Computed values

At the r²SCAN level, TaRu2 in P63/mmc shows a formation energy of 0.05 eV/atom.
At the r2SCAN+D4 level, (As4S5)(S8)3 in P1 shows a density of 2.26 g/cm³ and an energy above competing phases of 24 meV/atom.
According to r2SCAN+rVV10, orthorhombic Sc2Se3 in No. 70 has a volume of 23.9 Å³/atom.
At the r²SCAN level, orthorhombic ordered In0.2Al0.8N in No. 36 shows an electronic permittivity by r2SCAN of 4.70. Experiment gives In0.2Al0.8N (alloy, P63mc) an electronic permittivity of 4.8 (film, along c, 300 K, spectroscopic ellipsometry).